Computed values

Q: What does vdW-DF2 give for Al₄Cu₃Co in Cmmm, #65 (remark: doubtful: it includes the strain energy of another functional's geometry)?
A: The energy of formation is -0.2 eV per atom.

Task: estimate the PET-MAD-S 1.6 (machine-learned potential) result for AlAgSr in P6̄2m, #189.
Answer: lowest optical phonon at the zone centre (negative if imaginary) 51.22 cm⁻¹

Task: estimate the DFT-HSE06 result for SnNiYLi in F4̄3m, #216.
Answer: calculated band gap 0.6 eV

Task: estimate the HISS result for Ni₃CoV₄Si₄ in Pmm2, #25 (under an applied pressure of 4 GPa).
Answer: density of states within about 0.4 eV of the Fermi level 0.262 states/eV per atom

Task: estimate the PBEsol+SOC result for Cu₂NiIr₃ in P4mm, #99 (in the Co₃NiCu₂ lattice).
Answer: density of states within about 0.2 eV of the Fermi level 0.725 states/eV per atom

Task: estimate the HSE06+D3 result for InSeCl7 in P1 (at 1 GPa).
Answer: calculated band gap 4.2 eV

Q: What does LAK give for Bi₂SnMg in P4/mmm, #123 (in the CdSnBi₂ lattice)?
A: The calculated band gap is 0.0 eV.

Task: estimate the DFT (LDA) result for Al₃AuIn₃Ge₂ in P6̄2m, #189 (remark: doubtful).
Answer: density of states within about 0.2 eV of the Fermi level 0.370 states/eV per atom

Task: estimate the PET-MAD-S 1.6 (machine-learned potential) result for ordered In₀.₈₇₅Al₀.₁₂₅P in Pmm2, #25.
Answer: lowest optical phonon at the zone centre (negative if imaginary) -30.61 cm⁻¹

Q: What does DFT-r2SCAN give for W3Au in Pm-3n (remark: doubtful)?
A: The density of states within about 0.2 eV of the Fermi level is 0.599 states/eV per atom.

Q: What does AM05 give for PtCs₂C₆N₆ in P3̄1m, #162?
A: The mean electron mass is 4.52 electron masses.

Q: What does MACE-MPA-0+D3(BJ) (machine-learned potential) give for C₆H₁₈N₈O₆S₂ in P1̄, #2?
A: The bulk modulus is 17 GPa.

Q: What does DD-r2SCANH give for Zn₃BeSe₄ in P4̄3m, #215?
A: The calculated band gap is 3.4 eV.

Task: estimate the DFT-PBEsol result for InCs₂Cl₅ in P4/mmm, #123 (uniaxial [100] strain of +0.5%) (remark: doubtful).
Answer: hole mass (harmonic mean over directions) 1.600 m_e

Task: estimate the r2SCAN+D3(BJ) result for GaS in R3̄m, #166 (ε_biax = -2% in the (101̄0) plane).
Answer: volume 21 Å³ per atom
Experiment gives unstrained GaS (P63/mmc) a volume of 21.57 Å³/atom (diffraction).

Q: What does DFT-r2SCAN give for MoTi₃HfC₅ in R3m, #160?
A: The density is 7.458 g/cm³, the mean distance to the nearest neighbour is 2.190 Å, the lattice constant a is 3.109 Å, the lattice constant c is 38.16 Å and the mean distance from the Mo site to its 6 nearest neighbours is 2.187 Å.